Simulation summary

AlSiTi [Cmcm] was studied in DFT-r2SCAN, where its highest vibration at Γ, without the longitudinal shift equals 403 cm⁻¹, its lowest optical vibration equals 177 cm⁻¹ and its root-mean-square frequency of the vibrations equals 278 cm⁻¹.
Within DFT-r2SCAN, H3HfTi [R3m] is found to have a highest vibration at Γ, without the longitudinal shift of 1366 cm⁻¹, a lowest optical vibration of 128 cm⁻¹ and a frequency of H in step with its own copies of 1207 cm⁻¹.
BiOBr [Pnma] was studied in r²SCAN+rVV10, where its highest vibration at Γ, without the longitudinal shift equals 494 cm⁻¹, its strongest Raman line between 120 and 400 cm⁻¹ equals 314 cm⁻¹, its scattering efficiency of the strongest Raman line between 120 and 400 cm⁻¹ equals 505.2 10⁻⁹ per cm and steradian, its scattering efficiency of all the Raman lines between 120 and 400 cm⁻¹, longitudinal ones aside equals 985.1 10⁻⁹ per cm and steradian and its share of the strongest Raman line between 120 and 400 cm⁻¹ in the spectrum's area equals 12 %.
AlBaF6K [P3m1] was studied in DFT-r2SCAN, where its highest vibration at Γ, without the longitudinal shift equals 582 cm⁻¹, its frequency of the strongest infrared line equals 582 cm⁻¹, its share of the strongest infrared line in the strength of all equals 40 %, its strength of the strongest infrared line equals 936 km/mol per formula unit and its strength per volume of all the infrared lines equals 19.17 km/mol per Å³.
Within DFT-r2SCAN, I4Lu2O2Zn [P-4m2] is found to have a highest vibration at Γ, without the longitudinal shift of 518 cm⁻¹, a strongest Raman line between 120 and 400 cm⁻¹ of 122 cm⁻¹, a scattering efficiency of the strongest Raman line between 120 and 400 cm⁻¹ of 338.2 10⁻⁹ per cm and steradian, a scattering efficiency of all the Raman lines between 120 and 400 cm⁻¹, longitudinal ones aside of 367.8 10⁻⁹ per cm and steradian and a share of the strongest Raman line between 120 and 400 cm⁻¹ in the spectrum's area of 59 %.
Within DFT-r2SCAN, BaFN3 [P63/mmc] is found to have a highest vibration at Γ, without the longitudinal shift of 2220 cm⁻¹, a strongest Raman line between 120 and 400 cm⁻¹ of 291 cm⁻¹, a scattering efficiency of the strongest Raman line between 120 and 400 cm⁻¹ of 19.3 10⁻⁹ per cm and steradian, a scattering efficiency of all the Raman lines between 120 and 400 cm⁻¹, longitudinal ones aside of 24.6 10⁻⁹ per cm and steradian and a share of the strongest Raman line between 120 and 400 cm⁻¹ in the spectrum's area of 1 %.
CsHPd2 [Fd-3m] was studied in DFT-r2SCAN, where its highest vibration at Γ, without the longitudinal shift equals 1048 cm⁻¹, its frequency of the strongest infrared line equals 948 cm⁻¹, its share of the strongest infrared line in the strength of all equals 91 %, its strength of the strongest infrared line equals 511 km/mol per formula unit and its strength per volume of all the infrared lines equals 7.50 km/mol per Å³.
Within DFT-r2SCAN, potassium peroxydicarbonate [P21/c] is found to have a highest vibration at Γ, without the longitudinal shift of 1792 cm⁻¹, a strongest Raman line between 700 and 1400 cm⁻¹ of 838 cm⁻¹, a scattering efficiency of the strongest Raman line between 700 and 1400 cm⁻¹ of 138.7 10⁻⁹ per cm and steradian, a scattering efficiency of all the Raman lines between 700 and 1400 cm⁻¹, longitudinal ones aside of 354.3 10⁻⁹ per cm and steradian and a share of the strongest Raman line between 700 and 1400 cm⁻¹ in the spectrum's area of 23 %.
CoLi2O4Rh [R-3m] was studied in r²SCAN+rVV10, where its highest vibration at Γ, without the longitudinal shift equals 628 cm⁻¹, its frequency of the strongest infrared line equals 503 cm⁻¹, its share of the strongest infrared line in the strength of all equals 57 %, its strength of the strongest infrared line equals 2923 km/mol per formula unit and its strength per volume of all the infrared lines equals 75.01 km/mol per Å³.
Within r²SCAN+rVV10, AlClS [Pmn21] is found to have a highest vibration at Γ, without the longitudinal shift of 563 cm⁻¹, a strongest Raman line between 120 and 400 cm⁻¹ of 246 cm⁻¹, a scattering efficiency of the strongest Raman line between 120 and 400 cm⁻¹ of 292.3 10⁻⁹ per cm and steradian, a scattering efficiency of all the Raman lines between 120 and 400 cm⁻¹, longitudinal ones aside of 340.0 10⁻⁹ per cm and steradian and a share of the strongest Raman line between 120 and 400 cm⁻¹ in the spectrum's area of 53 %.
Within r²SCAN+rVV10, Ac2Br3ClF2 [P3m1] is found to have a highest vibration at Γ, without the longitudinal shift of 305 cm⁻¹, a strongest Raman line between 120 and 400 cm⁻¹ of 136 cm⁻¹, a scattering efficiency of the strongest Raman line between 120 and 400 cm⁻¹ of 43.9 10⁻⁹ per cm and steradian, a scattering efficiency of all the Raman lines between 120 and 400 cm⁻¹, longitudinal ones aside of 165.7 10⁻⁹ per cm and steradian and a share of the strongest Raman line between 120 and 400 cm⁻¹ in the spectrum's area of 21 %.
Within r²SCAN+rVV10, palladium dioxide [Pnnm] is found to have a highest vibration at Γ, without the longitudinal shift of 687 cm⁻¹, a frequency of the strongest Raman line of 263 cm⁻¹, a scattering efficiency of the strongest Raman line above 50 cm⁻¹ of 82519.9 10⁻⁹ per cm and steradian, a scattering efficiency of all the Raman lines above 50 cm⁻¹, longitudinal ones aside of 127801 10⁻⁹ per cm and steradian and a share of the strongest Raman line in the area of all above 50 cm⁻¹, longitudinal ones aside of 65 %.
Within DFT-r2SCAN, CsH5NaRh [Pmm2] is found to have a highest vibration at Γ, without the longitudinal shift of 1883 cm⁻¹, a frequency of the strongest infrared line of 1083 cm⁻¹, a share of the strongest infrared line in the strength of all of 50 %, a strength of the strongest infrared line of 9390 km/mol per formula unit and a strength per volume of all the infrared lines of 155.37 km/mol per Å³.
Within DFT-r2SCAN, α-sodium molybdate is found to have a highest vibration at Γ, without the longitudinal shift of 910 cm⁻¹, a strongest Raman line between 700 and 1400 cm⁻¹ of 910 cm⁻¹, a scattering efficiency of the strongest Raman line between 700 and 1400 cm⁻¹ of 105.4 10⁻⁹ per cm and steradian, a scattering efficiency of all the Raman lines between 700 and 1400 cm⁻¹, longitudinal ones aside of 140.4 10⁻⁹ per cm and steradian and a share of the strongest Raman line between 700 and 1400 cm⁻¹ in the spectrum's area of 41 %. In experiments on Na2MoO4 (Fd-3m), the highest zone-centre phonon is 888 cm⁻¹ (cubic spinel, powder, 300 K, Raman spectroscopy).
Within DFT-r2SCAN, GdH6Os [R3m] is found to have a highest vibration at Γ, without the longitudinal shift of 2020 cm⁻¹ and a lowest optical vibration of -481 cm⁻¹.
Within DFT-r2SCAN, IrSe3Y [Cmcm] is found to have a highest vibration at Γ, without the longitudinal shift of 240 cm⁻¹.
Within DFT-r2SCAN, CsF5 [I4/mmm] is found to have a highest vibration at Γ, without the longitudinal shift of 677 cm⁻¹.
rubidium tetrafluoroaluminate [P4/mbm] was studied in DFT-r2SCAN, where its highest vibration at Γ, without the longitudinal shift equals 678 cm⁻¹, its frequency of the strongest infrared line equals 334 cm⁻¹, its share of the strongest infrared line in the strength of all equals 35 %, its strength of the strongest infrared line equals 600 km/mol per formula unit and its strength per volume of all the infrared lines equals 20.74 km/mol per Å³.
Within r²SCAN+rVV10, platinum(II) bromide [Pnnm] is found to have a highest vibration at Γ, without the longitudinal shift of 240 cm⁻¹, a frequency of the strongest Raman line of 216 cm⁻¹, a scattering efficiency of the strongest Raman line above 50 cm⁻¹ of 4014.6 10⁻⁹ per cm and steradian, a scattering efficiency of all the Raman lines above 50 cm⁻¹, longitudinal ones aside of 7998.4 10⁻⁹ per cm and steradian and a share of the strongest Raman line in the area of all above 50 cm⁻¹, longitudinal ones aside of 50 %.
Ba7Cl16Pb [Pm] was studied in r²SCAN+rVV10, where its highest vibration at Γ, without the longitudinal shift equals 212 cm⁻¹, its strongest Raman line between 120 and 400 cm⁻¹ equals 188 cm⁻¹, its scattering efficiency of the strongest Raman line between 120 and 400 cm⁻¹ equals 15.3 10⁻⁹ per cm and steradian, its scattering efficiency of all the Raman lines between 120 and 400 cm⁻¹, longitudinal ones aside equals 161.5 10⁻⁹ per cm and steradian and its share of the strongest Raman line between 120 and 400 cm⁻¹ in the spectrum's area equals 6 %.
BaLi7Zn [P4/mmm] was studied in DFT-r2SCAN, where its highest vibration at Γ, without the longitudinal shift equals 373 cm⁻¹, its lowest optical vibration equals 33 cm⁻¹ and its frequency of Ba in step with its own copies equals 56 cm⁻¹.
LaLu5Rh2Ru2 [P4/mmm] was studied in DFT-r2SCAN, where its highest vibration at Γ, without the longitudinal shift equals 171 cm⁻¹, its lowest optical vibration equals 30 cm⁻¹ and its frequency of La in step with its own copies equals 58 cm⁻¹.
calcium hydride iodide [P4/nmm] was studied in r²SCAN+rVV10, where its highest vibration at Γ, without the longitudinal shift equals 981 cm⁻¹, its frequency of the strongest Raman line equals 75 cm⁻¹, its scattering efficiency of the strongest Raman line above 50 cm⁻¹ equals 368.6 10⁻⁹ per cm and steradian, its scattering efficiency of all the Raman lines above 50 cm⁻¹, longitudinal ones aside equals 476.8 10⁻⁹ per cm and steradian and its share of the strongest Raman line in the area of all above 50 cm⁻¹, longitudinal ones aside equals 77 %.
Within DFT-r2SCAN, H3TaTi [Pmm2] is found to have a highest vibration at Γ, without the longitudinal shift of 1574 cm⁻¹, a lowest optical vibration of 196 cm⁻¹ and a frequency of H in step with its own copies of 1297 cm⁻¹.
Within DFT-r2SCAN, Au3CaPt2 [P6/mmm] is found to have a highest vibration at Γ, without the longitudinal shift of 213 cm⁻¹, a lowest optical vibration of 27 cm⁻¹ and a frequency of Ca in step with its own copies of 113 cm⁻¹.
Within DFT-r2SCAN, As2BaHfO8 [C2/m] is found to have a highest vibration at Γ, without the longitudinal shift of 960 cm⁻¹, a strongest Raman line between 700 and 1400 cm⁻¹ of 893 cm⁻¹, a scattering efficiency of the strongest Raman line between 700 and 1400 cm⁻¹ of 104.9 10⁻⁹ per cm and steradian, a scattering efficiency of all the Raman lines between 700 and 1400 cm⁻¹, longitudinal ones aside of 221.6 10⁻⁹ per cm and steradian and a share of the strongest Raman line between 700 and 1400 cm⁻¹ in the spectrum's area of 24 %.
Within DFT-r2SCAN, H3V2Zr [P4/nmm] is found to have a highest vibration at Γ, without the longitudinal shift of 1345 cm⁻¹, a lowest optical vibration of 88 cm⁻¹ and a frequency of H in step with its own copies of 1207 cm⁻¹.
Within DFT-r2SCAN, NiPdH2 [R-3m] is found to have a highest vibration at Γ, without the longitudinal shift of 807 cm⁻¹, a lowest optical vibration of 56 cm⁻¹ and a frequency of H in step with its own copies of 553 cm⁻¹.
barium trisulfide [P-421m] was studied in DFT-r2SCAN, where its highest vibration at Γ, without the longitudinal shift equals 468 cm⁻¹, its strongest Raman line between 120 and 400 cm⁻¹ equals 232 cm⁻¹, its scattering efficiency of the strongest Raman line between 120 and 400 cm⁻¹ equals 559.0 10⁻⁹ per cm and steradian, its scattering efficiency of all the Raman lines between 120 and 400 cm⁻¹, longitudinal ones aside equals 1344.7 10⁻⁹ per cm and steradian and its share of the strongest Raman line between 120 and 400 cm⁻¹ in the spectrum's area equals 18 %.
Within DFT-r2SCAN, vanadium diphosphide [C2/m] is found to have a highest vibration at Γ, without the longitudinal shift of 446 cm⁻¹, a lowest optical vibration of 224 cm⁻¹ and a root-mean-square frequency of the vibrations of 304 cm⁻¹.
Within r²SCAN+rVV10, AlAsO4 [I-4] is found to have a highest vibration at Γ, without the longitudinal shift of 969 cm⁻¹, a strongest Raman line between 120 and 400 cm⁻¹ of 382 cm⁻¹, a scattering efficiency of the strongest Raman line between 120 and 400 cm⁻¹ of 110.1 10⁻⁹ per cm and steradian, a scattering efficiency of all the Raman lines between 120 and 400 cm⁻¹, longitudinal ones aside of 148.9 10⁻⁹ per cm and steradian and a share of the strongest Raman line between 120 and 400 cm⁻¹ in the spectrum's area of 51 %.
Within DFT-r2SCAN, H5Zr4 [P-42m] is found to have a highest vibration at Γ, without the longitudinal shift of 1300 cm⁻¹, a lowest optical vibration of 147 cm⁻¹ and a frequency of H in step with its own copies of 1193 cm⁻¹.